- Bi₂O₂Se (space group I4/mmm, No. 139), neutral Bi vacancy, supercell size: 25 atoms: r2SCAN+D4 computed widest gap near the Fermi level 1.564 eV, computed gap between filled and empty levels 0.000 eV
- SnGeSi₂O₈ (space group C2, No. 5): PBE0@PBE computed widest gap near the Fermi level 6.074 eV, computed gap between filled and empty levels 6.074 eV
- HZn₂AsO₅ (space group P1̄, No. 2), substitutional Si impurity at the As site, 1 of 4 replaced: r2SCAN+D4 computed widest gap near the Fermi level 3.109 eV, computed gap between filled and empty levels 0.070 eV
- GeSiO4 (space group C2221), In substituting for Ge, 1 in 4: PBE computed widest gap near the Fermi level 3.974 eV, computed gap between filled and empty levels 0.000 eV
- sinoite (Si₂N₂O), substitutional Al impurity at the Si site, 1 of 12 replaced: r2SCAN computed widest gap near the Fermi level 5.173 eV, computed gap between filled and empty levels 0.000 eV
- Al₂CO (space group P6̄m2, No. 187): PBE0 computed widest gap near the Fermi level 3.776 eV, computed gap between filled and empty levels 3.776 eV
- rock-salt KCl (space group Fm-3m), Rb substituting for K, 1 in 16: HSE06@PBE computed widest gap near the Fermi level 6.566 eV, computed gap between filled and empty levels 6.566 eV [observed: undoped KCl (rocksalt, Fm-3m): band gap 8.4 eV]
- 2H-WSe₂ (space group P6₃/mmc, No. 194), substitutional As impurity at the Se site, biaxial ε∥ = +4.5% on (0001), doping level 1/16: HSE06 computed widest gap near the Fermi level 0.257 eV, computed gap between filled and empty levels 0.000 eV [observed: undoped WSe2 (2H, P63/mmc): band gap 1.3 eV (time-resolved ARPES)]
- Ge₄Si₃ (space group Cm, No. 8): PBE computed widest gap near the Fermi level 0.396 eV, computed gap between filled and empty levels 0.396 eV
- KMgBi (space group P4/nmm), neutral O interstitial, 24-atom cell: r2SCAN+rVV10 computed widest gap near the Fermi level 1.007 eV, computed gap between filled and empty levels 1.007 eV [observed: undoped KMgBi (P4/nmm): band gap 0.02 eV (single crystal, 5.2 K, scanning tunnelling spectroscopy)]
- Sb2Se2Te (space group R3m), under -1% of biaxial strain in the (0001) plane: LDA computed widest gap near the Fermi level 0.224 eV, computed gap between filled and empty levels 0.224 eV
- In₃GaP₄ (space group P4̄3m, No. 215), neutral He interstitial defect, supercell size: 32 atoms: HSE06@PBE computed widest gap near the Fermi level 1.523 eV, computed gap between filled and empty levels 1.523 eV [observed: In0.75Ga0.25P (P63mc): band gap 1.6 eV (nanostructure, 10 K, photoluminescence assigned to band-to-band emission)]